Simulation summary

PBE gives Sc2CrRh5B2 (P4/mbm, tetragonal) a site magnetic moment (max.) of 2.73 μB, a magnetization of 0.00 T, an absolute DOS spin polarization at E_F of 0.0 % and an energy by which FM order is favored over the best competing order of -31 meV per magnetic atom.

PBE predicts that WMnFe2 (F-43m, cubic) has a site magnetic moment (max.) of 2.52 μB, a magnetization of 1.18 T, an absolute DOS spin polarization at E_F of 18 % and an energy by which FM order is favored over the best competing order of 85 meV per magnetic atom.

r²SCAN predicts that CsCoScTe3 (Cmcm, orthorhombic) has a site magnetic moment (max.) of 2.22 μB, a magnetization of 0.00 T and an energy by which FM order is favored over the best competing order of -77 meV per magnetic atom.

r2SCAN+U predicts that Cu4CrBr6Cl (F-43m, cubic) has a site magnetic moment (max.) of 3.44 μB, a magnetization of 0.11 T, an absolute DOS spin polarization at E_F of 95 % and an energy by which FM order is favored over the best competing order of 15 meV per magnetic atom.

r2SCAN+U gives La3Fe4O12 (Pmm2, orthorhombic) a site magnetic moment (max.) of 3.57 μB, a magnetization of 0.00 T, an absolute DOS spin polarization at E_F of 0.0 % and an energy by which FM order is favored over the best competing order of -20 meV per magnetic atom.

r²SCAN gives double perovskite Sr2CoIrO6 (C2/m, monoclinic) a site magnetic moment (max.) of 2.80 μB, a magnetization of 0.58 T, an absolute DOS spin polarization at E_F of 100 % and an energy by which FM order is favored over the best competing order of 48 meV per magnetic atom.

r²SCAN gives Yb3As2 (R-3, rhombohedral) a site magnetic moment (max.) of 0.09 μB, a magnetization of 0.00 T and an energy by which FM order is favored over the best competing order of 10 meV per magnetic atom.

r²SCAN predicts that cesium hexafluoroiridate(IV) (P-3m1, trigonal) (remark: the magnetic order is undecided) has a site magnetic moment (max.) of 0.52 μB, a magnetization of 0.00 T and an energy by which FM order is favored over the best competing order of -1 meV per magnetic atom.

Experiment gives Mn3SnC (Pm-3m) an ordered moment of 2.4 μB (cubic antiperovskite, powder, for Mn, neutron diffraction) and a saturation moment per atom of 0.234 μB (cubic antiperovskite, powder, 5 K, SQUID magnetization). r²SCAN gives Mn3SnC (Pm-3m, cubic) a site magnetic moment (max.) of 3.04 μB, a magnetization of 0.00 T, an absolute DOS spin polarization at E_F of 0.0 % and an energy by which FM order is favored over the best competing order of -86 meV per magnetic atom.

r²SCAN gives NaCuFe2O4 (P21, monoclinic) a site magnetic moment (max.) of 3.49 μB, a magnetization of 0.00 T and an energy by which FM order is favored over the best competing order of -414 meV per magnetic atom.

r2SCAN+U predicts that K2V4O9 (I-4, tetragonal) has a site magnetic moment (max.) of 0.68 μB and a magnetization of 0.00 T.

r²SCAN gives RbFeO(SO4) (P21) a site magnetic moment (max.) of 3.50 μB, a magnetization of 0.00 T and an energy by which FM order is favored over the best competing order of -356 meV per magnetic atom.

As measured, NiO (Fm-3m) has an ordered moment of 1.93 μB (for Ni). r2SCAN+rVV10 gives rock-salt nickel oxide a site magnetic moment (max.) of 1.57 μB, a magnetization of 0.00 T and an energy by which FM order is favored over the best competing order of -172.8 meV per magnetic atom.

r²SCAN predicts that W4Fe3Co2Si3 (Amm2, orthorhombic) has a site magnetic moment (max.) of 2.33 μB, a magnetization of 0.59 T, an absolute DOS spin polarization at E_F of 33 % and an energy by which FM order is favored over the best competing order of 8 meV per magnetic atom.

r2SCAN+U gives RbZrVF7 (Cmcm, orthorhombic) a site magnetic moment (max.) of 2.27 μB, a magnetization of 0.00 T and an energy by which FM order is favored over the best competing order of -1 meV per magnetic atom.

r2SCANh predicts that lithium nickel oxide (C2/m, monoclinic) has a site magnetic moment (max.) of 0.86 μB, a magnetization of 0.00 T and an energy by which FM order is favored over the best competing order of -6 meV per magnetic atom.

r²SCAN predicts that AgCo3CrSe5 (Cm) has a site magnetic moment (max.) of 2.92 μB, a magnetization of 0.00 T and an energy by which FM order is favored over the best competing order of -110 meV per magnetic atom.

r2SCAN+U gives Fe3VO6 (R3, rhombohedral) a site magnetic moment (max.) of 3.90 μB, a magnetization of 0.34 T and an energy by which FM order is favored over the best competing order of -212 meV per magnetic atom.

r2SCAN+rVV10 predicts that Mg3Fe2O4(OH)4 (P-3m1, trigonal) has a site magnetic moment (max.) of 3.52 μB, a magnetization of 0.00 T and an energy by which FM order is favored over the best competing order of -283 meV per magnetic atom.

r2SCAN+U predicts that PdCrCl6 (P2/c, monoclinic) (remark: the magnetic order is undecided) has a site magnetic moment (max.) of 2.75 μB, a magnetization of 0.00 T and an energy by which FM order is favored over the best competing order of -11 meV per magnetic atom.

HSE06 gives potassium ozonide (Imm2, orthorhombic) a site magnetic moment (max.) of 0.30 μB, a magnetization of 0.00 T and an energy by which FM order is favored over the best competing order of 0.0 meV per magnetic atom.

r2SCAN+U gives FeOCl (Cm) (remark: the magnetic order is undecided) a site magnetic moment (max.) of 3.94 μB, a magnetization of 0.23 T and an energy by which FM order is favored over the best competing order of -125 meV per magnetic atom.

PBE gives Cs4FeO4 (I-4, tetragonal) a site magnetic moment (max.) of 2.67 μB, a magnetization of 0.00 T and an energy by which FM order is favored over the best competing order of -3 meV per magnetic atom.

r2SCAN+rVV10 predicts that Ba2Mn2Sb2O (P63/mmc) has a site magnetic moment (max.) of 3.67 μB, a magnetization of 0.00 T and an energy by which FM order is favored over the best competing order of -106 meV per magnetic atom.